DFT results

Compound & Space group & Case & Functional & Remark & Result & lab value \\
\hline
AuTiB & #63 & - & DFT-HSE06 & - & frequency of the lowest Γ-point optical mode (negative values denote imaginary frequencies) 104.2 1/cm & - \\
Hg$_6$Se$_4$TeS & #8 & - & PET-OMAD-S+D3(BJ) (machine-learned potential) & - & formation energy per atom -0.12 eV/atom & - \\
Ru$_4$Sr$_2$Si$_2$AsP & #38 & -3% uniaxial strain along [010] & DFT-r2SCAN & without LO-TO splitting & top zone-centre optical mode 411 1/cm & - \\
MgBe$_3$S$_3$Se & #156 & - & BLYP+U & - & elastic Debye temperature θ$_D$ 499.1 K & - \\
GaCu$_5$ & #65 & +1% biaxial strain in the (001) plane & DFT-PBEsol & without LO-TO splitting & top zone-centre optical mode 239 1/cm & - \\
Al$_2$Fe$_7$ & #164 & +3.6% biaxial strain in the (0001) plane & DFT-HSE06 & - & calculated band-gap energy 0.00 eV & - \\
Zn$_4$Se$_2$STe & #121 & - & r²SCAN+D4 & - & hole conductivity effective mass (directional harmonic mean) 0.339 m_e; maximum zone-centre phonon frequency ω$_{max}$ of the modelled cell 298.1 1/cm; energy relative to the composition-weighted average of Zn$_4$Se$_3$Te and Zn$_4$S$_3$Te in their I$\bar{4}$2m forms -2.436 meV per atom & - \\
BeNaAs & #187 & - & SCAN & - & V/N 19.0 Å³/atom & BeNaAs (P63/mmc): volume = 18.85 Å³/atom (diffraction) \\
Al$_2$GaBAs$_4$ & #156 & - & DFT-HSE06 & doubtful: it includes the strain energy of another functional's geometry & formation energy per atom -0.27 eV/atom & - \\
Sr$_4$BaN$_2$O$_2$ & #12 & - & DFT-PBEsol & without LO-TO splitting & top zone-centre optical mode 439 1/cm & - \\
MgBa$_4$Te$_5$ & #139 & - & DD-RSH-CAM & - & calculated minimum direct band gap 2.236 eV & - \\
AlAuPdZr & #44 & - & HSE03 & - & V/N 17.3 Å³/atom & - \\
La2InSbTe6 & Cm & - & B3LYP & - & calculated minimum direct band gap 1.559 eV & - \\
niobium arsenide & #109 & +2% biaxial strain in the (110) plane, other dimensions held & DFT-r2SCAN & - & frequency of the lowest Γ-point optical mode (negative values denote imaginary frequencies) 140.8 1/cm & - \\
Cd$_3$MgTe$_4$ & #156 & +1% uniaxial strain along [1-100] & DFT-PBEsol & - & V/N 34.1 Å³/atom & - \\
Ca$_4$SeTe$_3$ & #65 & +3% uniaxial strain along [010], other dimensions held & DFT-r2SCAN & - & frequency of the lowest Γ-point optical mode (negative values denote imaginary frequencies) 63.24 1/cm; average high-frequency dielectric constant 5.645; directionally averaged long-wavelength refractive index 2.376 & - \\